Computed values

Compound, Symmetry, System, Theory, Remark, Result, observed
In₂AlNAs₂, I4̄m2, -, GGA-PBEsol, -, bulk elastic modulus 79 GPa, -
CsMg₂Zn₂As₃, P4̄m2, "neutral vacant As site (4-fold site), 32-atom cell", r²SCAN, -, average nearest-neighbor outward relaxation at the defect site -0.152 Å; maximum host-atom displacement 0.253 Å, -
Rb₂LiAs, Cmcm, -, GGA-PBEsol, without LO-TO splitting, highest Γ-point phonon frequency 469 cm⁻¹, -
SrCuMnTe₃, P2₁/m, -, optPBE-vdW, -, DOS within ~0.4 eV of E_F 0.480 states/eV per atom; spin polarization near E_F 68.98 %; highest spin magnetic moment among all atomic sites 3.912 μB, -
Ti2MoPd, P4/mmm, "Mn substituting for Mo, 1 in 8", MS-PBEl, -, substitutional energy -0.13 eV, -
CsMgI3, P63/mmc, -, HSE, -, computed widest band gap in the vicinity of the Fermi level 4.150 eV; computed energy of the lowest unoccupied state relative to the highest occupied state 4.150 eV, "band gap 4.8 eV (CsNiCl3 type, approximate value)"
VNbMo₂O₁₀, P4mm, "neutral vacant O site (next to 1 Mo and 1 Nb), 28-atom cell, from the pure elements", r²SCAN, -, formation energy E_f 5.18 eV, -
LuCuIn, P31m, -, r2SCAN+rVV10, -, DOS within ~0.4 eV of E_F 0.362 states/eV per atom, -
Hf₃P, Cmcm, "(010) slab, 15.4 Å film", HSE, -, DOS within ~0.2 eV of E_F 0.636 states/eV per atom, -
BaZrO3, R-3c, "(11-20) surface, 11.8 Å film", GGA-PBEsol, -, computed E_g 3.52 eV, "bulk BaZrO3 (perovskite, Pm-3m): band gap 5.0 eV (powder, optical spectroscopy)"
CsRb₄Br₅, I4/mmm, -, GGA-PBEsol, without LO-TO splitting, highest Γ-point phonon frequency 107 cm⁻¹, -
InAl₅As₅Sb, Pm, "neutral Sb self-interstitial, 24-atom cell", r²SCAN, -, maximum host-atom displacement 1.435 Å, -
Ag₃Zn₂F₈, C2/m, -, HSE, doubtful: it includes the strain energy of another functional's geometry, heat of formation -1.61 eV atom⁻¹, -
Co₅Ni₂, -, "slab model of the (001) surface, about 11 Å thick ({210} on the underlying cubic axes), with Cu for the outermost Co", HSE, -, computed E_g 0.00 eV, -
Hf₄ZrSe₁₀, C2/m, -, r2SCAN+D3(BJ), -, mean interlayer spacing ⟨d⟩ 6.194 Å, -
Ti₂Al, P6̄2m, "neutral Ti on the Al site, 36-atom cell", r2SCAN+D3(BJ), -, DOS within ~0.4 eV of E_F 0.721 states/eV per atom, -
Fe3Co2Ni, P3m1, "(11-20) surface, 7.3 Å film", HSE, not the ground state, electron work function 3.98 eV, -
BaCF, C2/m, "(010) surface, 8.7 Å film", r²SCAN, -, E_vac − E_VBM 4.23 eV, -
Hf₅VRu₄, P4/mmm, -, GGA-PBEsol, not the ground state; doubtful, wavenumber of the lowest-lying optical phonon at the Brillouin zone centre (negative if imaginary) 50.28 cm⁻¹, -
KPb₂C₂O₆F, P6₃/mmc, "ultrathin sheet, 1 layer", vdW-DF-C09, -, computed E_g (direct) 3.136 eV, bulk KPb2C2O6F (P63/mmc): band gap 3.9 eV (UV-vis absorption edge)
Nb₅Mo₃, P4/mmm, "(110) slab, 9.1 Å film", r2SCAN+D3(BJ)-ATM, -, DOS within ~0.2 eV of E_F 0.875 states/eV per atom, -
K₄Li₂AlGaP₄, I222, -, HSEsol, -, computed E_g 2.45 eV, -
Ca5LaN4, C2/m, "(100) surface, 7.6 Å film", LDA, -, DOS within ~0.2 eV of E_F 0.469 states/eV per atom, -
MnSbSe₂Br, Pnma, "(001) slab, 12.7 Å film", r2SCAN+rVV10, not the ground state, magnetization M 1.00 μB per atom, -